First-principles data

VWO4 (Cmmm, orthorhombic)
functional: r2SCAN meta-GGA
cell volume per atom: 10.7 Å3/atom

HfZrN (Hf content 73.3%) (Fm-3m, cubic), statistically disordered mixed crystal
functional: r2SCAN meta-GGA
cell volume per atom: 11.7 Å3/atom

Zr5Pt2.25Sb0.75 (P6_3/mcm, hexagonal), statistically disordered mixed crystal
functional: r2SCAN meta-GGA
cell volume per atom: 20.6 Å3/atom

Hf(S0.6295Se0.3705)2 (P-3m1, trigonal), statistically disordered mixed crystal
functional: r²SCAN+rVV10
cell volume per atom: 23.5 Å3/atom

La2Bi0.267Te0.733O2 (I4/mmm, tetragonal), statistically disordered mixed crystal
functional: r2SCAN meta-GGA
cell volume per atom: 23.0 Å3/atom

Nb3SiB (P4/mbm, tetragonal), statistically disordered mixed crystal
functional: r2SCAN meta-GGA
cell volume per atom: 14.3 Å3/atom

Mg4Ir7As6 (Im-3m)
functional: r2SCAN meta-GGA
cell volume per atom: 15.7 Å3/atom
experiment: volume 15.53 Å³/atom (diffraction)

SrCu3Ru4O12 (Im-3, cubic)
functional: r2SCAN meta-GGA
cell volume per atom: 10.3 Å3/atom

NaCl-type TmAs
functional: r2SCAN meta-GGA
cell volume per atom: 23.4 Å3/atom
experiment: volume 23.28 Å³/atom (diffraction)

Ba2CuAg (R3m)
functional: r²SCAN+rVV10
cell volume per atom: 37.9 Å3/atom

CuIn0.125Ga0.875Se2 (I-42d, tetragonal), statistically disordered mixed crystal
functional: r2SCAN meta-GGA
cell volume per atom: 22.1 Å3/atom

CrNb4S8 (P6_3/mmc, hexagonal)
functional: r2SCAN meta-GGA
cell volume per atom: 18.0 Å3/atom

Sr1.476Ca1.524SnO (Pm-3m), random alloy
functional: r²SCAN+rVV10
cell volume per atom: 24.5 Å3/atom

CrTaSe4 (P2/m, monoclinic)
functional: r²SCAN+rVV10
cell volume per atom: 22.6 Å3/atom

Ga2GeO4 (Ama2)
functional: r2SCAN meta-GGA
cell volume per atom: 14.7 Å3/atom

Cu5Sn2Te7 (C2, monoclinic)
functional: r²SCAN+rVV10
cell volume per atom: 27.6 Å3/atom

Ba3Bi0.75Sb0.25N (P6_3/mmc, hexagonal), statistically disordered mixed crystal
functional: r²SCAN+rVV10
cell volume per atom: 33.2 Å3/atom

Mg3WN4 (Pmn2_1, orthorhombic)
functional: r2SCAN meta-GGA
cell volume per atom: 12.8 Å3/atom

cinnabar (HgS) (P3_221, trigonal)
functional: r²SCAN+rVV10
cell volume per atom: 23.8 Å3/atom
experiment: volume 23.55 Å³/atom (diffraction)

Mn0.25Hf0.75CoGe (Pnma), random alloy
functional: r2SCAN meta-GGA
cell volume per atom: 14.8 Å3/atom

Gd0.5Y0.5VO4 (I41/amd), random alloy
functional: r2SCAN meta-GGA
cell volume per atom: 13.5 Å3/atom

BaAgP (P6_3/mmc, hexagonal)
functional: r²SCAN+rVV10
cell volume per atom: 25.7 Å3/atom
experiment: volume 25.76 Å³/atom (diffraction)

Fe0.25Mn0.75Pd (P4/mmm, tetragonal), statistically disordered mixed crystal
functional: r2SCAN meta-GGA
cell volume per atom: 14.5 Å3/atom

V0.25Mn0.75O2 (Pnma), random alloy
functional: r²SCAN+U
cell volume per atom: 10.2 Å3/atom

Al0.933V0.067Sb (F-43m, cubic), statistically disordered mixed crystal
functional: r²SCAN+rVV10
cell volume per atom: 29.2 Å3/atom

Cu2CdSiSe3.583S0.417 (Pmn2_1, orthorhombic), statistically disordered mixed crystal
functional: r2SCAN meta-GGA
cell volume per atom: 22.0 Å3/atom

Ba4Zr3TiO12 (I4mm, tetragonal)
functional: r2SCAN meta-GGA
cell volume per atom: 14.3 Å3/atom

Hf2CuSb3 (P-4m2, tetragonal)
functional: r2SCAN meta-GGA
cell volume per atom: 21.7 Å3/atom
experiment: volume 22.03 Å³/atom (diffraction)

Re3Se4Cl (P-1)
functional: r²SCAN+rVV10
cell volume per atom: 22.2 Å3/atom

Ga1.833Gd0.167O3 (C2/m), random alloy
functional: r2SCAN meta-GGA
cell volume per atom: 11.0 Å3/atom

NiPdAs (P-62m, hexagonal)
functional: r2SCAN meta-GGA
cell volume per atom: 13.8 Å3/atom

Zr2CBi2 (R-3m, rhombohedral)
functional: r²SCAN+rVV10
cell volume per atom: 22.6 Å3/atom